The (010) surface of InGa2P3 in Imm2 (11.8 Å film) was studied in HSE06@PBE, where its theoretical smallest direct gap equals 2.201 eV.
Within AM05, the Mg₅SSe₃Te (100) surface in Imm2, no. 44 (8.6 Å thick film) is found to have a theoretical smallest direct gap of 2.189 eV.
the ordered SnSe₀.₅Te₀.₅ (11-20) surface in R-3m, no. 166 (8.7 Å thick film) was studied in HSE06@PBE, where its theoretical smallest direct gap equals 0.977 eV.
Within PBEsol, the ordered Zn₀.₅Cd₀.₅Se (11-20) surface in R3m, no. 160 (6.2 Å thick film) is found to have a theoretical smallest direct gap of 1.643 eV. In experiments on bulk Zn0.5Cd0.5Se (alloy, F-43m), the band gap is 2.1 eV (experimental value quoted from Adachi's 2009 compilation).
Within PBE+D3, an atomically thin sheet of InGaSSe in R3m, no. 160 (1 layer thick) is found to have a theoretical smallest direct gap of 1.879 eV.
Within WC, the InAlBAs₃ (11-20) surface in P3m1, no. 156 (7.9 Å thick film) is found to have a theoretical smallest direct gap of 0.978 eV.
the Rb₄PtPdC₄ (11-20) surface in P-3m1, no. 164 (5.3 Å thick film) was studied in PBEsol, where its theoretical smallest direct gap equals 0.831 eV.
Within PBEsol, the (010) surface of baddeleyite-type TiO2 in P21/c (4.9 Å film) is found to have a theoretical smallest direct gap of 2.889 eV. Experimentally, bulk TiO2 (anatase, I41/amd) has a smallest direct gap of 3.5 eV.
Within PBE, the ordered HgS₀.₅Te₀.₅ (11-20) surface in R3m, no. 160 (6.5 Å thick film) is found to have a theoretical smallest direct gap of 0.866 eV.
A sheet of 3R-MoSSe in R3m (2 layers) was studied in HSEsol, where its theoretical smallest direct gap equals 1.700 eV.
Within HSEsol, the LaAgO₂ (11-20) surface in P6₃/mmc, no. 194 (9.6 Å thick film) is found to have a theoretical smallest direct gap of 3.576 eV.
the β-Ag₂Se (100) surface (4.5 Å thick film) was studied in HSEsol, where its theoretical smallest direct gap equals 2.091 eV. Experimentally, bulk Ag2Se (P212121) has a band gap of 0.2 eV (polycrystal).
A sheet of Sb4SeS5 in Cm (1 layer) was studied in PBE0@PBE, where its theoretical smallest direct gap equals 1.943 eV.
Within PBEsol, the AlSc₂N₃ (001) surface in I4/mmm, no. 139 (6.5 Å thick film) is found to have a theoretical smallest direct gap of 0.650 eV.
ordered Sc₀.₅Al₀.₅N in P4/mmm, no. 123 was studied in HSE06, where its theoretical smallest direct gap equals 1.765 eV.
Within HSE03, the ordered InP₀.₅As₀.₅ (11-20) surface in P3m1, no. 156 (10.7 Å thick film) is found to have a theoretical smallest direct gap of 1.448 eV.
Within HSE06, an atomically thin sheet of ZrSnS₄ in P2/m, no. 10 (2L) is found to have a theoretical smallest direct gap of 1.787 eV.
An atomically thin sheet of BiSbSe₂Te in C2/m, no. 12 (2L) was studied in optB86b-vdW, where its theoretical smallest direct gap equals 0.541 eV. In the lab, bulk BiSbSe2Te (alloy, R-3m) shows a band gap of 0.16 eV (300 K, onset of infrared transmittance).
Within PBEsol, the CdSnO₃ (001) surface in C2/m, no. 12 (14.1 Å thick film) is found to have a theoretical smallest direct gap of 0.951 eV. Experiment gives bulk CdSnO3 (Pnma) a band gap of 3.0 eV (powder).
Within PBE, zincblende GaP is found to have a theoretical smallest direct gap of 1.888 eV. In experiments on GaP (F-43m), the smallest direct gap is 2.78 eV (298 K, at zone centre).
An atomically thin sheet of ordered In₀.₇₅Ga₀.₂₅Se in P2₁/m, no. 11 (2L) was studied in HSE06@PBE, where its theoretical smallest direct gap equals 1.779 eV.
Within HSE06@PBE, In₂AlP₃ in Cc, no. 9 is found to have a theoretical smallest direct gap of 2.189 eV.
An atomically thin sheet of ordered MoSe₁.₅Te₀.₅ in Cm, no. 8 (2L) was studied in HSE06@PBE, where its theoretical smallest direct gap equals 1.540 eV. In experiments on MoSe1.5Te0.5 (alloy, P63/mmc), the optical gap is 1.42 eV (1 layer, photoluminescence peak).
the ordered ZnSe₀.₅Te₀.₅ (11-20) surface in P3m1, no. 156 (6.2 Å thick film) was studied in PBEsol, where its theoretical smallest direct gap equals 2.145 eV. Measurements on bulk ZnSe0.5Te0.5 (alloy, F-43m) find a band gap of 2.12 eV.
Within HSE06@PBE, a sheet of Ge4SSeTe2 in Pm (1 layer) is found to have a theoretical smallest direct gap of 1.150 eV.
Within HSE06@PBE, AlInO₃ in P6₃/mmc, no. 194 is found to have a theoretical smallest direct gap of 4.350 eV.
Within HSE06, the AgCuIn₂S₄ (100) surface in I-4, no. 82 (14.0 Å thick film) is found to have a theoretical smallest direct gap of 1.863 eV.
Within RPBE, the (10-10) surface of wurtzite GaN in P63mc (8.3 Å film) is found to have a theoretical smallest direct gap of 1.791 eV. When bulk GaN (wurtzite, P63mc) is measured, the band gap is 3.4 eV (at Γ).
the ordered PbTe₀.₅S₀.₅ (11-20) surface in R-3m, no. 166 (10.9 Å thick film) was studied in LDA (remark: doubtful: the gap is so narrow that the bands may be crossed or inverted), where its theoretical smallest direct gap equals 0.289 eV.
The (001) surface of HfTiO4 in P21 (5.0 Å film) was studied in PBE, where its theoretical smallest direct gap equals 2.809 eV.
Within HSE06@PBE, the B1 AgCl (001) surface (10.9 Å thick film) is found to have a theoretical smallest direct gap of 3.770 eV. When bulk AgCl (Fm-3m) is measured, the smallest direct gap is 5.15 eV.
Within HSE06@PBE, a sheet of CdGeI4 in Pm (3 layers) is found to have a theoretical smallest direct gap of 3.073 eV.